compound	symmetry	case	theory	remark	result	experimental value
CuLaO₂	No. 194	-	DFT (LDA)	-	average high-frequency dielectric constant 4.811; directionally averaged long-wavelength refractive index 2.193; extraordinary minus ordinary refractive index -0.085	-
TaLaBa₂O₆	No. 12	-	r2SCAN+D3(BJ)	-	average high-frequency dielectric constant 4.316; directionally averaged long-wavelength refractive index 2.078	-
BeMgGe₂P₄	No. 82	on the lattice of MgBeSi2P4	DFT-PBEsol	doubtful	average high-frequency dielectric constant 10.55; directionally averaged long-wavelength refractive index 3.248	-
cotunnite HfO₂	-	-	DFT-r2SCAN	-	average high-frequency dielectric constant 5.317; directionally averaged long-wavelength refractive index 2.306	HfO2 (phase not stated): electronic permittivity 4 (from refractive index squared), refractive index 2.122 (at 589 nm)
Mg₄SeTe₃	No. 121	-	r2SCAN+D4	-	average high-frequency dielectric constant 4.822; directionally averaged long-wavelength refractive index 2.196; extraordinary minus ordinary refractive index 0.004	-
Cd₅SrSe₆	No. 12	-	DFT-PBEsol	doubtful	average high-frequency dielectric constant 11.04; directionally averaged long-wavelength refractive index 3.322	-
AlGa₂BP₄	No. 38	-4.5% uniaxial strain along [010], other dimensions held	HLE16	-	average high-frequency dielectric constant 8.296; directionally averaged long-wavelength refractive index 2.880	-
PbNb2O6	C2/m	-	DFT-r2SCAN	-	average high-frequency dielectric constant 4.783; directionally averaged long-wavelength refractive index 2.187	PbNb2O6 (changbaiite, R3m): refractive index 2.476 (at 589 nm, along c)
TaCu₃S₃Te	No. 160	-	DFT-r2SCAN	-	average high-frequency dielectric constant 6.527; directionally averaged long-wavelength refractive index 2.555	-
2H-AlCuO₂	-	-1.2% biaxial strain in the (11-20) plane	PBEsol+D3(BJ)	-	average high-frequency dielectric constant 5.679; directionally averaged long-wavelength refractive index 2.383	unstrained AlCuO2 (R-3m): electronic permittivity 5.1 (single crystal, in the basal plane, fit to refractive-index dispersion from interference fringes)
CsAgSnCl6	P312	-	SOGGA11	-	average high-frequency dielectric constant 2.551; directionally averaged long-wavelength refractive index 1.597	-
TiSrO₃	No. 74	-	DFT-r2SCAN	-	average high-frequency dielectric constant 5.646; directionally averaged long-wavelength refractive index 2.376	TiSrO3 (cubic perovskite, Pm-3m): electronic permittivity 5.1 (single crystal, ellipsometry); TiSrO3 (cubic, Pm-3m): refractive index 2.409 (at 589 nm, synthetic)
WNa₃O₃F₃	No. 146	-	DFT-PBEsol	-	average high-frequency dielectric constant 2.489; directionally averaged long-wavelength refractive index 1.578; extraordinary minus ordinary refractive index -0.084	-
MgTlBiCl6	P312	+2.4% biaxial strain in the (11-20) plane	DFT (LDA)	-	average high-frequency dielectric constant 3.495; directionally averaged long-wavelength refractive index 1.869	-
Ga₂Zn₃CdAg₂S₈	No. 1	-	DFT-PBEsol	-	average high-frequency dielectric constant 6.653; directionally averaged long-wavelength refractive index 2.579	-
ScLuSe₂O₆F₂	No. 6	-	DFT-r2SCAN	-	average high-frequency dielectric constant 3.082; directionally averaged long-wavelength refractive index 1.756	-
Rb2BiOF5	I4mm	-	DFT-r2SCAN	-	average high-frequency dielectric constant 2.182; directionally averaged long-wavelength refractive index 1.477	-
Zn4O3S	I-42m	at 12 GPa	BLYP	doubtful	average high-frequency dielectric constant 5.144; directionally averaged long-wavelength refractive index 2.268	-
MgZn5S2Se2Te2	P1	-	DFT-r2SCAN	-	average high-frequency dielectric constant 6.214; directionally averaged long-wavelength refractive index 2.493	-
Be₄SO₃	No. 38	-	DFT-PBEsol	-	average high-frequency dielectric constant 3.945; directionally averaged long-wavelength refractive index 1.986	-
Hf₅Ti₂C₇	No. 160	-	DFT-PBEsol	doubtful	average high-frequency dielectric constant 18.73; directionally averaged long-wavelength refractive index 4.327	-
PbCaKRbO₄	No. 10	-	DFT-r2SCAN	-	average high-frequency dielectric constant 3.874; directionally averaged long-wavelength refractive index 1.968	-
Ti4Pt4Ge3Si	Pmm2	-	DFT-PBEsol	doubtful	average high-frequency dielectric constant 18.87; mean κ_lat (T = 300 K) 24.00 W m⁻¹ K⁻¹; isotopically pure lattice thermal conductivity κ_pure at 300 K, averaged over x, y and z 24.47 W m⁻¹ K⁻¹; directionally averaged long-wavelength refractive index 4.344	-
Zn₅MgS₄Se₂	No. 156	+2% biaxial strain in the (0001) plane	r2SCAN+D3(BJ)-ATM	-	average high-frequency dielectric constant 5.389; directionally averaged long-wavelength refractive index 2.321; extraordinary minus ordinary refractive index -0.031	-
Ag₂ScLaF₈	No. 139	-	DFT-PBEsol	-	average high-frequency dielectric constant 2.991; directionally averaged long-wavelength refractive index 1.729; extraordinary minus ordinary refractive index 0.000	-
KScTeSe	P1	-	DFT-PBEsol	-	average high-frequency dielectric constant 7.633; directionally averaged long-wavelength refractive index 2.763	-
ZnMgSSe	No. 9	-	r2SCAN+D3(BJ)-ATM	-	average high-frequency dielectric constant 4.854; directionally averaged long-wavelength refractive index 2.203	-
PtZn₂O₄	No. 65	-	r2SCAN+D3(BJ)	-	average high-frequency dielectric constant 4.976; directionally averaged long-wavelength refractive index 2.231	-
chalcopyrite AlAgTe₂	-	-0.8% biaxial strain in the (110) plane	DFT-PBEsol	doubtful	average high-frequency dielectric constant 9.106; directionally averaged long-wavelength refractive index 3.018	-
HfCdZnO₄	No. 38	-	DFT (LDA)	-	average high-frequency dielectric constant 4.912; directionally averaged long-wavelength refractive index 2.216	-
YCdRbBr₅Cl	No. 1	+2% uniaxial strain along [001]	r2SCAN+D3(BJ)	-	average high-frequency dielectric constant 2.842; directionally averaged long-wavelength refractive index 1.686	-
Pb₄MgSe₅	No. 12	-	DFT-PBEsol	doubtful	average high-frequency dielectric constant 17.00; mean κ_lat (T = 300 K) 1.101 W m⁻¹ K⁻¹; isotopically pure lattice thermal conductivity κ_pure at 300 K, averaged over x, y and z 1.102 W m⁻¹ K⁻¹; directionally averaged long-wavelength refractive index 4.122	-